compound; symmetry; case; functional; remark; result; experiment
LiMnAlSb2; P-4m2; -; r²SCAN linear response, mean field; -; molecular-field Néel point from a linear-response calculation 589 K; -
Sr2MoO4; I4/mmm; -; r²SCAN+U; -; "largest local moment 0.99 μ_B; saturation magnetization 0.00 T; magnetic energy difference ΔE = E_other − EFM (lowest-energy other order) -84 meV per magnetic atom"; -
Li6Ni13Si6O32; C2/m; -; DFT-r2SCAN; the magnetic order is undecided; net magnetization 0.3 μB/atom; -
Li2PbO2; Pmn2_1; -; DFT-r2SCAN; -; calculated bandgap energy 2.5 eV; -
Ge2S3I2; P-3; -; r²SCAN+D4; -; volume per atom 34 Å³/atom; -
K3MnO4; Pmn2_1; -; DFT-PBE; -; formation energy from the elements -1.7 eV per atom; -
FeN; P42/mmc; -; DFT-r2SCAN; -; formation energy from the elements 0.1 eV per atom; -
Ag2AcBS4; I-42m; -; DD-RSH-CAM with spin-orbit coupling; -; calculated bandgap energy 1.9 eV; -
KBaAl2Si2; P-3m1; -; DFT-r2SCAN; -; volume per atom 28 Å³/atom; -
Li3SbS4; Pmn2_1; -; DFT-r2SCAN; -; "shear modulus G 13.8 GPa; elastic modulus (E) 36 GPa"; -
cubic perovskite TlNiF3; Pm-3m; transition: Néel; r²SCAN+U fit to orders, Monte Carlo; -; Néel temperature from energy mapping 160 K; -
GaV4Se8; R3m; -; DFT-PBE; -; volume per atom 20 Å³/atom; GaV4Se8 (F-43m): volume 20.02 Å³/atom (diffraction)
Cs2ThCl6; Fm-3m; -; DFT-HSE06; -; calculated Eg^dir 6.49 eV; -
Pd3Hg3Pb4; Im-3m; -; DFT-r2SCAN; -; net magnetization 0.0 μB/atom; -
TiPdBe2; P6_3/mmc; -; DFT-r2SCAN; -; net magnetization 0.0 μB/atom; -
MnFeSc2O6; P2_1/c; -; DFT-r2SCAN; -; volume per atom 10 Å³/atom; -
RbTaBr6; R-3; -; r²SCAN+rVV10; -; net magnetization 0.0 μB/atom; -
Ca4CoO5; C2/m; -; r²SCAN+U+rVV10; -; formation energy from the elements -2.8 eV per atom; -
SrMn2Bi2; I4/mmm; transition: Néel; r²SCAN+rVV10 fit to orders, Monte Carlo; -; Néel temperature from energy mapping 362 K; -
K2PdF6; P-3m1; -; DFT-r2SCAN; -; volume per atom 14 Å³/atom; volume 14.68 Å³/atom (diffraction)
Tl2Ba3Se4; P-3m1; -; r²SCAN+rVV10; -; "volumetric mass density 6.08 g/cm^3; cohesive energy (E_coh) 4.20 eV per atom"; -
LuAcWO6; P6_322; -; DFT-r2SCAN; -; "volumetric mass density 8.27 g/cm^3; cohesive energy (E_coh) 6.87 eV per atom"; -
SbTeF; P6_3mc; -; DFT-HSE06; -; calculated bandgap energy 1.6 eV; -
CsNa2Bi; Fm-3m; -; r²SCAN+rVV10; -; formation energy from the elements -0.5 eV per atom; -